{"formula": "trigonal SrFeO6I", "sg": "P312", "xc": "HSE06 hybrid DFT", "remark": "not the ground state", "computed gap between filled and empty levels [eV]": 3.120, "largest spin moment on one atom [μB]": 4.173}
{"formula": "Hf2TiGeO8", "sg": "Pmmm", "case": "Nb substituting for Ti, 1 in 4", "xc": "DFT (PBEsol)", "remark": "doubtful", "net spin moment of the cell [μB]": 0.471, "largest spin moment on one atom [μB]": 0.082}
{"formula": "tetragonal TaRu3Al2", "sg": "P4/mmm", "xc": "PET-MAD-S 1.6 (machine-learned potential)", "formation energy [eV/atom]": -0.74}
{"formula": "ScSe2", "case": "sheet", "xc": "SOGGA", "electron affinity [eV]": 4.36}
{"formula": "tetragonal Sr3MnFeO7", "sg": "I4mm", "case": "F replacing O (next to 1 Fe and 1 Mn), on 1 of 28 sublattice sites", "xc": "DFT (PBEsol)", "density of states within about 0.4 eV of the Fermi level [states/eV per atom]": 0.251, "largest spin moment on one atom [μB]": 2.738}
{"formula": "tetragonal Nb5SiAs2", "sg": "I4/mcm", "xc": "r²SCAN-L", "computed band gap [eV]": 0.00}
{"formula": "zinc-blende AlSb", "xc": "r2SCAN meta-GGA", "static dielectric constant": 11.5, "measured": "static permittivity = 11.21 (cubic)"}
{"formula": "cubic Ir7In", "sg": "Fm-3m", "case": "neutral B at an interstitial site, in the iridium-rich limit, using a cell of 32 atoms", "xc": "vdW-DF3-opt2", "remark": "doubtful: it includes the strain energy of another functional's geometry", "formation energy [eV]": 1.07}
{"formula": "monoclinic Bi6Se2S4Te3", "sg": "Cm", "xc": "revTPSS", "remark": "doubtful: it includes the strain energy of another functional's geometry", "energy of mixing from Bi2Se2Te and Bi2S2Te in the R-3m structure [meV/atom]": 0.437}
{"formula": "orthorhombic VB", "sg": "Pnma", "case": "(001) face, d_slab = 8.5 Å", "xc": "HSE06 hybrid DFT", "work function [eV]": 4.31}
{"formula": "monoclinic RuBiAs", "sg": "P21/c", "case": "(001) face, d_slab = 9.0 Å", "xc": "rev-vdW-DF2", "density of states within about 0.2 eV of the Fermi level [states/eV per atom]": 0.656}
{"formula": "orthorhombic Pt5Sn", "sg": "Cmmm", "xc": "DFT (PBEsol)", "elastic Debye temperature [K]": 234.0}
{"formula": "Ca2CrN3", "sg": "P-1", "xc": "r2SCAN meta-GGA", "volume [Å³/atom]": 13.6, "measured": "volume = 13.78 Å³/atom (173 K, diffraction)"}
{"formula": "orthorhombic Ga2Al3PAs4", "sg": "Imm2", "case": "(100) face, d_slab = 8.0 Å", "xc": "DFT (PBEsol)", "ionization potential [eV]": 5.27}
{"formula": "Ba2CaFeO6", "sg": "Fm-3m", "case": "(110) surface, 5.8 Å film", "xc": "DFT-LDA", "remark": "doubtful: the gap is so narrow that the bands may be crossed or inverted", "computed band gap [eV]": 0.11}
{"formula": "rhombohedral Ba2AuN", "sg": "R-3m", "case": "(11-20) face, d_slab = 10.0 Å", "xc": "DFT (PBEsol)", "computed smallest direct gap [eV]": 0.326}